Crystal	Symmetry	System	Functional	Volume [Å³/atom]	expt.
InN	F-43m	-2.4% uniaxial strain along [111]	GGA-PBEsol	15.4	unstrained InN (P63mc): volume = 15.39 Å³/atom (diffraction)
Zr₂Ge	P4/nmm	-	HSE12s	20.1	-